First-principles data

## MgPbO3 (R3c)
hybrid DFT (HSE06) results
calculated largest gap near E_F: 3.202 eV
calculated energy separation between the highest filled and lowest empty states: 2.059 eV

## rhombohedral ordered Mg0.4Zn0.6O (R3m)
DFT-PBE results
calculated largest gap near E_F: 1.309 eV
calculated energy separation between the highest filled and lowest empty states: 1.309 eV
experiment: Mg0.4Zn0.6O (alloy, wurtzite, P63mc): optical gap 4.35 eV (film, 298 K, approximate, excitonic absorption edge, barrier layers, optical transmittance)

## YSc4N5 (R-3m)
SCAN results
calculated largest gap near E_F: 0.269 eV
calculated energy separation between the highest filled and lowest empty states: 0.269 eV

## orthorhombic ordered MoS0.5Se1.5 (Imm2), neutral vacant Mo site (Vac_Mo) (next to 2 S and 4 Se), 24-atom simulation cell
hybrid DFT (HSE06) results
calculated largest gap near E_F: 0.527 eV
calculated energy separation between the highest filled and lowest empty states: 0.209 eV

## monoclinic In2GeSiO7 (Cm), neutral vacant O site (Vac_O) (site 4 of 5), 33-atom simulation cell
DFT-PBEsol results
calculated largest gap near E_F: 1.511 eV
calculated energy separation between the highest filled and lowest empty states: 1.511 eV

## orthorhombic ordered Hf0.25Ti0.75O2 (C222), neutral vacant O site (Vac_O) (site 1 of 3), 36-atom simulation cell
HSEsol results
calculated largest gap near E_F: 2.882 eV
calculated energy separation between the highest filled and lowest empty states: 0.741 eV
total spin moment per cell: 0.006 μB
largest on-site spin moment: 0.001 μB

## rucklidgeite (PbBi2Te4), neutral Pb-on-Te antisite defect (Pb_Te) (3-fold site), 28-atom simulation cell
DFT (LDA) results
calculated largest gap near E_F: 0.247 eV
calculated energy separation between the highest filled and lowest empty states: 0.000 eV
experiment: PbBi2Te4 (R-3m): band gap 0.23 eV (an indirect gap, at 17 K, by angle-resolved photoemission, on a single crystal)

## thortveitite-type magnesium pyroarsenate (C2/m), P-on-O substitution (P_O) (site 2 of 3), 14.3% P doping
DFT-PBE results
calculated largest gap near E_F: 1.778 eV
calculated energy separation between the highest filled and lowest empty states: 0.000 eV

## monoclinic GeSi2N4 (P2_1/m), neutral vacant N site (Vac_N) (site 3 of 4), 28-atom simulation cell
DFT-PBEsol results
calculated largest gap near E_F: 1.345 eV
calculated energy separation between the highest filled and lowest empty states: 0.000 eV

## tetragonal ordered CsI0.5Br0.5 (I4/mmm), neutral vacant Br site (Vac_Br), -0.8% biaxial strain in the (001) plane, 32-atom supercell
DFT-PBE results
calculated largest gap near E_F: 4.043 eV
calculated energy separation between the highest filled and lowest empty states: 0.000 eV

## β-gallium(II) sulfide (P6_3/mmc), Hg-on-Ga substitution (Hg_Ga), 25% Hg doping
PBE0 results
remark: doubtful: the moment doesn't fit the electron count, so bands are partly filled on this k-mesh
calculated largest gap near E_F: 0.987 eV
calculated energy separation between the highest filled and lowest empty states: 0.000 eV
total spin moment per cell: 0.870 μB
largest on-site spin moment: 0.471 μB
experiment: undoped GaS (P63/mmc): band gap 2.5 eV

## SnBiSbTe4, neutral vacant Te site (Vac_Te) (next to 3 Sb and 3 Sn) in a sheet, 28-atom simulation cell
HSE06@PBE results
calculated largest gap near E_F: 0.316 eV
calculated energy separation between the highest filled and lowest empty states: 0.210 eV

## orthorhombic ordered W0.75Mo0.25SSe (Pmm2)
HSE06@PBE results
calculated largest gap near E_F: 1.230 eV
calculated energy separation between the highest filled and lowest empty states: 1.230 eV

## trigonal ordered W0.5Mo0.5SSe (P3m1), neutral native Se interstitial (Se_i), 24-atom simulation cell
hybrid DFT (HSE06) results
calculated largest gap near E_F: 0.534 eV
calculated energy separation between the highest filled and lowest empty states: 0.534 eV
experiment: W0.5Mo0.5SSe (alloy, P63/mmc): optical gap 1.74 eV (nanostructure, UV-Vis absorbance)

## rhombohedral Cs2ZrBr3I3 (R3m), neutral vacant Cs site (Vac_Cs) (site 2 of 2), 36-atom simulation cell
DFT (LDA) results
remark: doubtful: the moment doesn't fit the electron count, so bands are partly filled on this k-mesh
calculated largest gap near E_F: 1.906 eV
calculated energy separation between the highest filled and lowest empty states: 0.000 eV

## hexagonal ScBiO2S (P-6m2), neutral vacant O site (Vac_O) (4-fold site), 30-atom simulation cell
hybrid DFT (HSE06) results
calculated largest gap near E_F: 1.292 eV
calculated energy separation between the highest filled and lowest empty states: 1.292 eV

## trigonal LuAl3N4 (P3m1), Cd-on-Al substitution (Cd_Al) (site 3 of 3), 16.7% Cd doping
PBEsol+D3 results
remark: doubtful: the moment doesn't fit the electron count, so bands are partly filled on this k-mesh
calculated largest gap near E_F: 1.039 eV
calculated energy separation between the highest filled and lowest empty states: 0.000 eV

## trigonal LaYO3 (lanthanum yttrium oxide) (P-3m1)
HSE06@PBE results
calculated largest gap near E_F: 5.577 eV
calculated energy separation between the highest filled and lowest empty states: 5.577 eV

## tetragonal Li2CaSiO4 (lithium calcium silicate) (I-42m)
hybrid DFT (HSE06) results
calculated largest gap near E_F: 7.247 eV
calculated energy separation between the highest filled and lowest empty states: 7.247 eV

## monoclinic ordered CdS0.5Se0.375Te0.125 (Pm), P-on-Se substitution (P_Se) (site 1 of 3), 1/6 substitution
r2SCAN+D3(BJ) results
calculated largest gap near E_F: 0.872 eV
calculated energy separation between the highest filled and lowest empty states: 0.000 eV

## thortveitite-type In2Ge2O7 (C2/m)
DFT (LDA) results
calculated largest gap near E_F: 1.635 eV
calculated energy separation between the highest filled and lowest empty states: 1.635 eV
experiment: band gap 4.43 eV

## trigonal In6P3SbAs2 (P31m), O-on-P substitution (O_P), 1/9 substitution
r2SCAN0 results
calculated largest gap near E_F: 1.018 eV
calculated energy separation between the highest filled and lowest empty states: 0.571 eV
largest on-site spin moment: 0.060 μB

## orthorhombic Ga2AlN3 (Cmc2_1)
HSE06@PBE results
calculated largest gap near E_F: 3.986 eV
calculated energy separation between the highest filled and lowest empty states: 3.986 eV
experiment: Ga2AlN3 (alloy, P63mc): band gap 4.09 eV (film, photoluminescence peak)

## cubic Mg2OsH6 (Fm-3m), Na-on-Mg substitution (Na_Mg), 1/8 substitution
hybrid DFT (HSE06) results
calculated largest gap near E_F: 3.972 eV
calculated energy separation between the highest filled and lowest empty states: 0.000 eV
total spin moment per cell: 1 μB
largest on-site spin moment: 0.256 μB

## monoclinic ordered SnS1.5Se0.5 (Cm)
r2SCAN+D3(BJ) results
calculated largest gap near E_F: 1.396 eV
calculated energy separation between the highest filled and lowest empty states: 1.396 eV

## monoclinic ordered CaHf0.75Zr0.25S3 (Pm), neutral vacant S site (Vac_S) (site 7 of 12), 40-atom simulation cell
DFT-PBEsol results
calculated largest gap near E_F: 0.475 eV
calculated energy separation between the highest filled and lowest empty states: 0.000 eV

## Ga2AlAs3 (P3m1)
DFT-PBE results
calculated largest gap near E_F: 0.520 eV
calculated energy separation between the highest filled and lowest empty states: 0.520 eV

## monoclinic Cd6S3Se2Te (Cm)
HSE06@PBE results
calculated largest gap near E_F: 1.351 eV
calculated energy separation between the highest filled and lowest empty states: 1.351 eV

## parascandolaite (potassium magnesium fluoride)
DFT-PBE results
calculated largest gap near E_F: 7.328 eV
calculated energy separation between the highest filled and lowest empty states: 7.328 eV

## monoclinic ordered Cd0.5Zn0.5S0.75Se0.25 (Pm), neutral native Se interstitial (Se_i), 32-atom simulation cell
AM05 results
calculated largest gap near E_F: 0.965 eV
calculated energy separation between the highest filled and lowest empty states: 0.965 eV

## 6H-silicon carbide (P6_3mc)
hybrid DFT (HSE06) results
calculated largest gap near E_F: 2.922 eV
calculated energy separation between the highest filled and lowest empty states: 2.922 eV
experiment: band gap 2.86 eV (α (mainly 6H), 298 K)

## β-aluminium fluoride, neutral vacant F site (Vac_F) (site 4 of 4), 24-atom simulation cell
HSE06@PBE results
calculated largest gap near E_F: 5.911 eV
calculated energy separation between the highest filled and lowest empty states: 2.225 eV
total spin moment per cell: 1 μB
largest on-site spin moment: 0.100 μB
experiment: undoped AlF3 (R-3c): band gap 11.0 eV (approximate value)